Calculated properties

epsilon-NbN in P63/mmc, initial space group P63/mmc
functional: PET-OMat-S (machine-learned potential)
volume: 11 Å³ per atom
lab value: NbN (Fm-3m): volume 10.47 Å³/atom (diffraction)

CsRbSCl6 in P4/nmm
functional: GGA-PBEsol
volume: 28 Å³ per atom

AlCu in P-6m2, +2.4% (0001) biaxial strain
functional: SevenNet-l3i5 (machine-learned potential)
volume: 14 Å³ per atom
lab value: unstrained AlCu (C2/m): volume 14.03 Å³/atom (diffraction)

Rb2CsScF6 in I4/m, +2.4% (110) biaxial strain
functional: GGA-PBEsol
volume: 21 Å³ per atom

fluorite-type PtGa2 in Fm-3m
functional: PET-OMat-S (machine-learned potential)
volume: 18 Å³ per atom
lab value: volume 17.21 Å³/atom (diffraction)

YH2F in P4/mmm, P = 3 GPa
functional: PET-MAD-S 1.6 (machine-learned potential)
volume: 19 Å³ per atom

In3GaSbAs3 in R3m, +1% biaxial strain in the (0001) plane
functional: r2SCAN+D3(BJ)
volume: 29 Å³ per atom

LiCuO2 in Cmcm
functional: MACE-MPA-0 (machine-learned potential)
volume: 11 Å³ per atom

NaBiS2 in R-3m
functional: GGA-PBEsol
volume: 23 Å³ per atom

tetragonal Mo2N, +1% (001) biaxial strain
functional: GGA-PBEsol
volume: 12 Å³ per atom
lab value: unstrained Mo2N (I41/amd): volume 11.76 Å³/atom (diffraction)

ordered Ge0.25Si0.75O2 in P3, -1% (10-10) biaxial strain
functional: GGA-PBE
volume: 16 Å³ per atom

Y3C2Br in P-3m1
functional: DFT-LDA
volume: 18 Å³ per atom